Compound, Space group, System, Functional, Remark, Result, experiment
InGa2AsP2, P4mm, -, PBE, -, DOS within ~0.4 eV of EF 0.369 states/eV per atom; ΔE_mix vs. P4mm In₃AsP₂ and P4mm Ga₃AsP₂ 21.02 meV/atom, -
Cu₅W, "P6₃22, no. 182", -, PBE, without LO-TO splitting, maximum zone-center phonon frequency (no LO-TO splitting) 227 cm⁻¹, -
Al₃N₂P, "P3m1, no. 156", "Fe(Al) (site 3 of 6), 1 in 18", PET-OMat-S (machine-learned potential), -, ΔE_sub 2.6 eV, -
MgS₂SeZn₂, "P3m1, no. 156", "(11-20)-oriented surface, 5.9 Å film", PET-OMAD-S (machine-learned potential), -, γ_surf 0.5 J/m^2, -
elpasolite Cs₂F₆NaY, -, -, r²SCAN, -, lattice parameter a 9.012 Å, "a = 9.075 Å (powder, diffraction)"
Al₂Au₂Th, "P4/nmm, no. 129", "La(Th), 10% La", r²SCAN, -, lattice parameter a 4.405 Å; cell parameter along the c axis 10.41 Å; mean distance between the dopant and its 16 nearest neighbours 3.395 Å; per-atom volume change ΔV/V0 0.326 %, -
rhombohedral Sb, -, "In(Sb), 1 in 32", PBE, -, DOS within ~0.4 eV of EF 0.252 states/eV per atom, -
AgH₄LiN₂, "Fdd2, no. 43", -, PET-MAD-S 1.6 (machine-learned potential), doubtful: it relaxed to a cell whose proportions differ from the given one's by over 8%, volume per atom 13 Å^3/atom, -